{"formula": "LiCu3MnSe4", "sg": "P-43m", "xc": "PBEsol+DMFT", "largest screened d-shell local moment in the paramagnetic phase [Bohr magnetons]": 3.727, "largest instantaneous d-shell magnetic moment [Bohr magnetons]": 3.886}
{"formula": "L21 NbRu2Al", "case": "palladium atom occupying a ruthenium lattice site, 1 out of 16", "xc": "r²SCAN", "substitutional energy [eV]": 1.22}
{"formula": "MnPbTeO6", "sg": "P312", "case": "fluorine atom occupying an oxygen lattice site, dopant: F, 16.7%", "xc": "r2SCAN+rVV10", "remark": "not the ground state", "calculated maximum bandgap in the neighbourhood of the Fermi energy [eV]": 1.457, "calculated electronic gap between occupied and empty levels [eV]": 1.457}
{"formula": "Ti2Sn", "sg": "P63/mmc", "case": "lutetium atom occupying a titanium lattice site (11-fold site), dopant: Lu, 25%", "xc": "r²SCAN", "density of states within about 0.4 eV of the Fermi energy [states/eV per atom]": 0.906}
{"formula": "Ba2BiTaO6", "sg": "R-3", "case": "Ru substituting for Ta, 1 in 4", "lab value": "Ba2BiTaO6 (R-3): band gap = 3.2 eV (film, 40 nm, optical absorption)", "xc": "GGA-PBEsol", "remark": "doubtful", "calculated maximum bandgap in the neighbourhood of the Fermi energy [eV]": 0.876}
{"formula": "Ba3ZrTi2O9", "sg": "Amm2", "case": "neutral Ba vacancy (site 2 of 2), 30-atom cell", "xc": "r2SCAN+rVV10", "total spin moment m_s of the cell [Bohr magnetons]": 2, "largest on-site spin moment [Bohr magnetons]": 0.398}
{"formula": "Co6Hf2ZrSi6", "sg": "Fmmm", "case": "Ga substituting for Si (site 2 of 2), 1 in 18", "xc": "GGA-PBEsol", "substitutional energy [eV]": 1.27}
{"formula": "Na2FeBr4", "sg": "Cmmm", "case": "Cl substituting for Br (4-fold site), 1 in 16", "xc": "GGA-PBEsol", "density of states within about 0.4 eV of the Fermi energy [states/eV per atom]": 0.463, "spin polarization around the Fermi energy [%]": -99.99, "total spin moment m_s of the cell [Bohr magnetons]": 16, "largest on-site spin moment [Bohr magnetons]": 3.515}